DFT results

Within hybrid DFT (HSE06), SrSnS2 (R-3m) (on the lattice of SrPbS2) is found to have a computed bandgap energy of 1.95 eV.
Within DFT-PBEsol, Ga₃Al₄P₇ (gallium aluminum phosphide) (R3m) (lattice parameters set to Ga₃Al₄As₇ values) is found to have a computed bandgap energy of 1.29 eV.
SnZn₂SiN₄ (I4̄) ((001) in-plane biaxial strain of +1%) was studied in DD-RSH-CAM, where its computed bandgap energy equals 3.20 eV.
InGa5Sb6 (R3) (+1% biaxial strain in the (0001) plane) was studied in hybrid DFT (HSE06), where its computed bandgap energy equals 0.40 eV.
MgZnSSe (Pmm2) was studied in DFT (r2SCAN), where its computed bandgap energy equals 2.65 eV.
VTi₂C₂Si (P3m1) was studied in hybrid DFT (HSE06), where its computed bandgap energy equals 0.00 eV.
Within hybrid DFT (HSE06), ZnCd₃Se₂Te₂ (R3m) is found to have a computed bandgap energy of 1.09 eV.
In the lab, unstrained PbSe0.5Te0.5 (alloy, Fm-3m) shows a band gap of 0.3 eV (300 K, optical gap). ordered PbSe₀.₅Te₀.₅ (Pmm2) (+0.8% strain applied along the [010] axis) was studied in hybrid DFT (HSE06), where its computed bandgap energy equals 0.84 eV.
AlSc₂K₃Sb₃H₃ (R3) was studied in hybrid DFT (HSE06), where its computed bandgap energy equals 2.21 eV.
As measured, unstrained Ag2CO3 (monoclinic, P21/m) has a band gap of 2.5 eV. Within vdW-DF3-opt1, monoclinic silver carbonate ((010) in-plane biaxial strain of -0.75%) is found to have a computed bandgap energy of 0.44 eV.
Experiment gives unstrained MgSe (zinc blende, F-43m) a band gap of 4.05 eV (300 K). Within hybrid DFT (HSE06), zincblende magnesium selenide ((111) in-plane biaxial strain of +1.2%) is found to have a computed bandgap energy of 3.49 eV.
the Fe-Ir-Rh compound FeIr₃Rh (Cm) was studied in DFT-PBEsol (remark: not the ground state), where its computed bandgap energy equals 0.00 eV.